Calculated properties

crystal; symmetry; case; method; remark; result; experiment
AuRhO2; R-3m; -; HLE17; -; mh* (harmonic average over directions) 2.493 m_e; -
HgZnTe2; R3m; -; r2SCAN; without LO-TO splitting; maximum zone-center phonon frequency (no LO-TO splitting) 170 cm⁻¹; -
trigonal Hf₂ZrCN₂; P3m1; +1.5% uniaxial strain along [11-20]; SevenNet-l3i5 (machine-learned potential); -; "elastic strain energy 2.760 meV per atom; applied uniaxial stress (σ > 0 for tension) 4.821 GPa"; -
Mg2Os2P; P4/mbm; -; PET-OMat-S (machine-learned potential); -; "shear modulus (VRH average) 49.82 GPa; Young's modulus (Voigt–Reuss–Hill average) 134.0 GPa; stiffness matrix element C11 267.6 GPa; stiffness matrix element C12 219.2 GPa; stiffness matrix element C13 52.52 GPa; stiffness matrix element C33 198.4 GPa"; -
orthorhombic Ni₂AgAl; Fmmm; -; HISS; -; average volume per atom 12.7 Å³/atom; -
cubic AlTaO₄ (aluminium tantalate); F-43m; -; GW (G0W0 from HSE06); -; calculated energy band gap 7.89 eV; -
monoclinic Y₆Ge₃Se₂S; C2/m; +1.5% biaxial strain in the (001) plane; HSE06; -; calculated energy band gap 0.00 eV; -
hexagonal CrCo₂; P6₃/mmc; -; PBEsol; -; average volume per atom 10.3 Å³/atom; -
rhombohedral MgAgBr₃; R-3; on the lattice of MgAgCl3; r2SCAN; without LO-TO splitting; maximum zone-center phonon frequency (no LO-TO splitting) 329 cm⁻¹; -
CaSn2S3; P-3m1; on the lattice of CaSn2Se3; HSE06; -; calculated energy band gap 1.19 eV; -
monoclinic Sn₄S₃Se; C2/m; -; PET-OMat-S (machine-learned potential); -; E_f -0.42 eV per atom; -
Cu3Au-type Pt₃Sn; -; -; HSE06; -; average volume per atom 16.2 Å³/atom; volume = 16.00 Å³/atom (diffraction)